Calculated properties

| Formula | Symmetry | System | Method | Remark | Result | lab value |
|---|---|---|---|---|---|---|
| EuHgSnS4 | Pnn2, No. 34 | - | PBE+U | - | lattice constant a 10.56 Å; lattice constant b 10.65 Å; lattice constant c 6.658 Å | - |
| Au3In3N2Sb2 | P4mm, No. 99 | at 2 gigapascals | GGA-PBEsol | - | change in volume -2.823 % | - |
| Mn2FePd3 | Cmmm | +3.6% shear strain between [100] and [001] | GGA-PBEsol | - | calculated band gap 0.0 eV | - |
| cubic Laves phase LaPt2 | - | - | GGA-PBE | - | density 14.44 g/cm³; mean distance to the nearest neighbour 2.941 Å; lattice constant a 7.866 Å; mean distance from the La site to its 16 nearest neighbours 3.297 Å | a = 7.781 Å (diffraction) |
| Ge4SSe2Te | Pm, No. 6 | - | rev-vdW-DF2 | - | formation energy -0.2 eV/atom | - |
| WMoSe2Te2 | P-6m2, No. 187 | +2.25% [1-100] uniaxial strain | PBE+rVV10L | doubtful | hole mass (harmonic mean over directions) 0.794 m_e | - |
| Pd | - | - | MS2 | - | density of states within about 0.2 eV of the Fermi level 1.931 states/eV per atom; mean Fermi velocity 3.088 10⁵ m/s | - |
| AuIn | P4/mmm | started as P4/mmm | GGA-PBE | - | elastic Debye temperature 94.97 K | - |
| Si3C2Ge | Cm | - | PBE+D3 | - | volume 13 Å³/atom | - |
| Pt5Si6 | C2/c, No. 15 | at 6 gigapascals | TPSS | - | calculated band gap 0.0 eV | - |
| BiSbTe3 | - | sheet | HSE06@PBE | doubtful | electron affinity 4.1 eV | - |
| Mg2CdZn3O6 | Pmmm | -0.8% biaxial strain in the (001) plane | r²SCAN | - | longest distance from O to its first shell of neighbours 2.303 Å; strain normal to the (001) plane 0.596 % | - |